Calculated properties

Formula	Space group	Case	experimental value	Method	Remark	Result
ordered AgGa1.75Al0.25	#38	-	-	PET-OMat-S (machine-learned potential)	-	B_0 64 GPa
HfN	P63/mmc	-	-	GGA-PBE	-	frequency of the lowest Γ-point optical mode (negative values denote imaginary frequencies) 122.8 cm-1
K4PbP2	#166	-	-	GGA-PBEsol	-	frequency of the lowest Γ-point optical mode (negative values denote imaginary frequencies) -120.1 cm-1
MoSSe	P-3m1	-	-	PBE+D3(BJ)	-	mass per unit volume 6.201 g/cc; ⟨d_NN⟩ 2.444 angstrom; length of lattice vector a 3.212 angstrom; c lattice constant 12.41 angstrom; average Mo-site bond length (6 nearest neighbors) 2.464 angstrom
YScSi2O7	#12	67% unlike-species pairs, C2 ordering	-	GGA-PBE	-	electron effective mass m* 2.07 m_0
Ag3Sb	#25	-	-	r²SCAN	-	DOS near E_F (about ±0.2 eV) 0.283 states/eV per atom; avg. Fermi velocity v_F 9.384 10⁵ m/s
Na2SeO	#186	-	-	SevenNet-l3i5 (machine-learned potential)	-	frequency of the lowest Γ-point optical mode (negative values denote imaginary frequencies) -36.05 cm-1
CoNiCu2	Pmm2	+1.5% uniaxial strain along [001], other dimensions held	-	DFT-LDA	-	DOS near E_F (about ±0.2 eV) 1.120 states/eV per atom; avg. Fermi velocity v_F 2.379 10⁵ m/s; spin polarization near the Fermi level -64.59 %; largest local spin magnetic moment μ_spin 1.661 μB
Nb2CN	#156	ε_biax = -1.5% in the (0001) plane	-	GGA-PBE	doubtful	avg. Fermi velocity v_F 3.515 10⁵ m/s
Se	Pbam	-	-	r2SCAN+D3(BJ)	doubtful: it includes the strain energy of another functional's geometry	total energy with respect to the P3121 structure 182.1 meV atom⁻¹
FeNiH4	#65	-	-	GGA-PBE	-	DOS near E_F (about ±0.2 eV) 0.573 states/eV per atom; spin polarization near the Fermi level -72.05 %; largest local spin magnetic moment μ_spin 1.944 μB
insizwaite (PtBi2)	-	-	a = 6.7 Å (298 K, X-ray powder diffraction), density 13.526 g/cm³ (pyrite, 298 K)	GGA-PBEsol	-	length of lattice vector a 6.723 angstrom; mass per unit volume 13.40 g/cc; ⟨d_NN⟩ 2.777 angstrom
PdNiGe2	Pmn21	+2.25% biaxial strain in the (001) plane	-	GGA-PBEsol	-	mean atomic volume 14.8 Å3/atom
InPbS	R-3m	at 1 GPa	-	DFT-LDA	-	mean atomic volume 26.4 Å3/atom
PbCdSSe	Pmm2	-	-	PET-OMat-S (machine-learned potential)	-	formation energy per atom -0.47 eV per atom
ordered Mg0.25Zn0.75O	#25	ε_biax = -3% in the (001) plane	-	PET-OMat-S (machine-learned potential)	-	strain energy 8.204 meV atom⁻¹; average in-plane normal stress (+ tensile, − compressive) -3.667 GPa